First-principles data

InAl2PAs2 (space group P3m1)
functional: DFT-PBEsol
remark: without LO-TO splitting
ω_max(Γ): 413 cm-1

Hf3Zn2Ga (space group P4/mmm)
functional: DFT-PBEsol
remark: without LO-TO splitting
ω_max(Γ): 200 cm-1

monoclinic HfO2 (space group P21/c), +1.12% shear strain between [001] and [010]
functional: DFT-r2SCAN
remark: without LO-TO splitting
ω_max(Γ): 771 cm-1
observed: unstrained HfO2 (P21/c): highest zone-centre phonon = 773 cm⁻¹ (Raman scattering)

ordered CdSe0.5Te0.5 (space group P3m1)
functional: r²SCAN+D3(BJ)
remark: without LO-TO splitting
ω_max(Γ): 178 cm-1

PbSe2 (space group I4/mcm)
functional: DFT-PBEsol
remark: without LO-TO splitting
ω_max(Γ): 259 cm-1

KCuS (space group Cmcm)
functional: DFT-PBEsol
remark: without LO-TO splitting
ω_max(Γ): 263 cm-1

orthorhombic BaSi2, -3% uniaxial deformation along [010]
functional: DFT-r2SCAN
remark: without LO-TO splitting
ω_max(Γ): 508 cm-1
observed: BaSi2 (orthorhombic, Pnma): highest zone-centre phonon = 486 cm⁻¹ (film, Raman microscopy)

TaAsO5 (space group P4/nmm), -1.2% uniaxial deformation along [110]
functional: DFT-r2SCAN
remark: without LO-TO splitting
ω_max(Γ): 1024 cm-1

LaAuGa6 (space group P4/mmm)
functional: DFT-HSE06
remark: without LO-TO splitting
ω_max(Γ): 255 cm-1

ordered In0.2Ga0.4Al0.4P (space group Imm2)
functional: DFT-PBEsol
remark: without LO-TO splitting
ω_max(Γ): 444 cm-1

TiCoSb (space group P4/nmm)
functional: DFT-PBEsol
remark: without LO-TO splitting
ω_max(Γ): 275 cm-1
observed: TiCoSb (half-Heusler, F-43m): highest zone-centre phonon = 264 cm⁻¹ (300 K, Raman spectroscopy)

MoN2 (space group Fd-3m)
functional: DFT-PBEsol
remark: without LO-TO splitting
ω_max(Γ): 1168 cm-1

NbMnGa (space group I4mm)
functional: DFT-r2SCAN
remark: doubtful: it relaxed to a cell whose proportions differ from the given one's by over 8%; without LO-TO splitting
ω_max(Γ): 227 cm-1

SrBi2ZrO6 (space group R-3)
functional: DFT (LDA)
remark: without LO-TO splitting
ω_max(Γ): 661 cm-1

NiAu2Zn3 (space group P4/mmm)
functional: SevenNet-0 (machine-learned potential)
remark: doubtful: it relaxed to a cell whose proportions differ from the given one's by over 8%; without LO-TO splitting
ω_max(Γ): 157 cm-1

Zr2PbGeS6Se2 (space group Cm), at 4.5 GPa
functional: r²SCAN+D3(BJ)
remark: without LO-TO splitting
ω_max(Γ): 535 cm-1

SnSe (space group Fmm2)
functional: rVV10
remark: without LO-TO splitting
ω_max(Γ): 156 cm-1

Ti2TaVGe2 (space group P-4m2), in the Ti2ZrVGe2 lattice
functional: PET-MAD-S 1.6 (machine-learned potential)
remark: without LO-TO splitting
ω_max(Γ): 269 cm-1

K2YO6Br (space group Fm-3m)
functional: DFT-PBEsol
remark: without LO-TO splitting
ω_max(Γ): 730 cm-1

VIr (space group P4/mmm), in the VNi lattice
functional: DFT-HSE06
remark: without LO-TO splitting
ω_max(Γ): 349 cm-1

NiAl3 (space group Pmmm)
functional: DFT-r2SCAN
remark: without LO-TO splitting
ω_max(Γ): 396 cm-1

Pd3Au (space group I4/mmm), -2.25% biaxial strain in the (100) plane
functional: PET-OMat-S (machine-learned potential)
remark: without LO-TO splitting
ω_max(Γ): 200 cm-1

ScNi4Au (space group F-43m)
functional: PET-MAD-S 1.6 (machine-learned potential)
remark: without LO-TO splitting
ω_max(Γ): 366 cm-1

HfV4Se10 (space group P-3m1)
functional: r²SCAN+rVV10
remark: without LO-TO splitting
ω_max(Γ): 299 cm-1

InP, +3.6% shear, axes [001] and [110]
functional: DFT-HSE06
remark: without LO-TO splitting
ω_max(Γ): 304 cm-1
observed: InP (F-43m): highest zone-centre phonon = 304 cm⁻¹ (at room temperature, by Raman scattering, on a single crystal)

NiPt3 (space group Pmmm)
functional: DFT-PBEsol
remark: without LO-TO splitting
ω_max(Γ): 213 cm-1

FrInTe2 (space group P63/mmc), in the FrLuTe2 lattice
functional: PET-MAD-S 1.6 (machine-learned potential)
remark: without LO-TO splitting
ω_max(Γ): 150 cm-1

BaAuZn2Si (space group I4mm)
functional: DFT-r2SCAN
remark: without LO-TO splitting
ω_max(Γ): 252 cm-1

Hg2Cd4SeTe5 (space group P3m1)
functional: DFT-PBEsol
remark: without LO-TO splitting
ω_max(Γ): 165 cm-1

Sb2OSe2 (space group C2/m)
functional: DFT (LDA)
remark: without LO-TO splitting
ω_max(Γ): 589 cm-1

BeAg2GeTe4 (space group I-42m), on the lattice of BeAg2SnTe4
functional: PET-OMAD-S (machine-learned potential)
remark: without LO-TO splitting
ω_max(Γ): 409 cm-1

Cu2ZnGeTe4 (space group I-4), +1% biaxial strain in the (110) plane
functional: DFT-r2SCAN
remark: without LO-TO splitting
ω_max(Γ): 211 cm-1